Calculated properties

With PET-OMat-S (machine-learned potential), we obtain for trigonal CeIn₂As₂ (P-3m1) (remark: without LO-TO splitting) a highest zone-center phonon of 153 cm-1.
Calculations on trigonal GaAlCu₂O₄ (P-3m1) with DFT (PBE) yield a bulk modulus of 159 GPa.
With r2SCAN meta-GGA, we obtain for tetragonal AuMnSb (P4/nmm) a magnetic moment of 0.0 μB/atom.
With DFT (PBE), we obtain for Ge6TeS2Se3 (Cm) a volume of 26 Å³/atom.
With MACE-MPA-0 (machine-learned potential), we obtain for tetragonal PbLi₄Se₂I₂ (P4/mmm) an elastic constant C44 of 9.28 GPa, a Poisson's ratio (Hill average) of 0.314, a longitudinal speed of sound in a polycrystal of 3.225 km/s, a transverse speed of sound in a polycrystal of 1.681 km/s and an elastic Debye temperature of 182.7 K.
Calculations on orthorhombic Hg₃SSeTe (Imm2) with PET-OMAD-S (machine-learned potential) (remark: without LO-TO splitting) yield a highest zone-center phonon of 218 cm-1.
Calculations on alpha-GeTe (R3m) with DFT (PBE) yield a volume of 28 Å³/atom. Measurements on GeTe (Fm-3m) find a volume of 27.16 Å³/atom (diffraction).
Calculations on C (P43212) with MACE-MPA-0 (machine-learned potential) yield a transverse speed of sound in a polycrystal of 11.07 km/s and an elastic Debye temperature of 2048 K. In experiments on C (Fd-3m), the transverse speed of sound is 12.35 km/s (295 K, Voigt-Reuss-Hill average of measured elastic constants). In experiments on C (diamond, Fd-3m), the Debye temperature is 1840 K (approximate value).